Computed values

| formula | symmetry | method | mean atomic volume [Å³/atom] | lab value |
|---|---|---|---|---|
| TiGe₂N₄ | P3̄m1, trigonal | r2SCAN+rVV10 | 11 | - |
| SrCuSi | P6₃/mmc, hexagonal | r2SCAN+rVV10 | 22 | - |
| dihafnium sulfide | P3̄m1, trigonal | DFT-r2SCAN | 19 | - |
| TiNbPt8 | R-3m | DFT-r2SCAN | 15 | - |
| Ba₂AlSbO₆ | R3̄m, rhombohedral | DFT-r2SCAN | 13 | - |
| PrZrN₂ | R3̄m, rhombohedral | DFT-r2SCAN | 14 | - |
| ScAl(BO₃)₂ | R3̄, rhombohedral | DFT-r2SCAN | 9 | - |
| Ca₂BeH₆ | Fm3̄m, cubic | DFT-r2SCAN | 9 | - |
| RbIF4 | I4/mcm | r2SCAN+rVV10 | 20 | - |
| CrOF | P2₁/m, monoclinic | r2SCAN+U+rVV10 | 11 | - |
| copper(II) selenide | R3̄m, rhombohedral | DFT-r2SCAN | 20 | CuSe (P63/mmc): volume 19.31 Å³/atom (diffraction) |
| alpha-strontium uranate | - | DFT-r2SCAN | 14 | - |